Task: estimate the DFT (r2SCAN) result for cubic UAl3 (uranium trialuminide) [Pm-3m, No. 221].
Answer: volume 20 Å³/atom
As measured, UAl3 (Pm-3m) has a volume of 19.23 Å³/atom (diffraction).

Task: estimate the PET-OMATPES (a learned potential that was trained on r2SCAN), at its own relaxed structure and not DFT's result for α-pentatantalum trisilicide.
Answer: volume 16 Å³/atom
In experiments on it, the volume is 15.44 Å³/atom (diffraction).

Q: What does HSEsol give for orthorhombic MgB4 (magnesium tetraboride) [Pnma, No. 62]?
A: The volume is 9 Å³/atom.
Measurements on MgB4 (Pnma) find a volume of 9.04 Å³/atom (diffraction).

Task: estimate the DFT (r2SCAN) result for monoclinic CsLaP4O12 [P21, No. 4].
Answer: volume 17 Å³/atom
In experiments on it, the volume is 16.23 Å³/atom (293 K, diffraction).